Benchmark for SmMn(SeO3)2Cl (P-1)

Volume: calculated: r²SCAN+U 15.87 Å³/atom | expt.: 15.77 Å³/atom (diffraction)